compound & space group & case & experiment & theory & remark & computed band gap [eV] \\
\hline
P$_2$Se$_5$ (diphosphorus pentaselenide) & #43 & - & - & GW (G₀W₀@r2SCAN) & - & 2.46 \\
Ba$_2$Nb$_2$O$_7$ (barium niobium oxide) & #12 & pressure: 12 GPa & - & r2SCANh & - & 4.08 \\
Mg$_2$CdZnSe$_3$S & #38 & - & - & HSE & - & 2.81 \\
intermetallic Pd$_2$In$_3$ & #164 & uniaxial [0001] strain of -2.4% & - & GGA-PBEsol & - & 0.00 \\
InGaS$_2$Se & #36 & uniaxial [010] strain of -0.75% & - & HSE06+D3(BJ) & - & 2.41 \\
Sr$_2$ScNbO$_6$ (strontium scandium niobium oxide) & #225 & - & - & HSE & - & 4.28 \\
Zr$_8$SnGe$_3$ (zirconium tin germanide) & #107 & - & - & HSE & - & 0.00 \\
intermetallic Ru$_2$Co$_3$ & #12 & - & - & r²SCAN & - & 0.00 \\
intermetallic Li$_5$Cd$_4$ & #164 & lattice parameters set to Li$_5$In$_4$ values & - & HSE & - & 0.00 \\
SnTiO$_3$ (tin titanium oxide) & #11 & +1.2% biaxial strain parallel to (010) & unstrained SnTiO3 (R-3): band gap 1.82 eV (powder, diffuse reflectance) & HSE & - & 3.14 \\
PbHfO$_3$ (lead hafnium oxide) & #148 & - & PbHfO3 (perovskite, Pbam): band gap 3.4 eV (optical measurement) & r²SCAN & - & 3.37 \\
SrCd2N2 & P-3m1 & - & - & TPSSh & doubtful: the k-mesh, or the interpolation on it, may be too coarse & 0.25 \\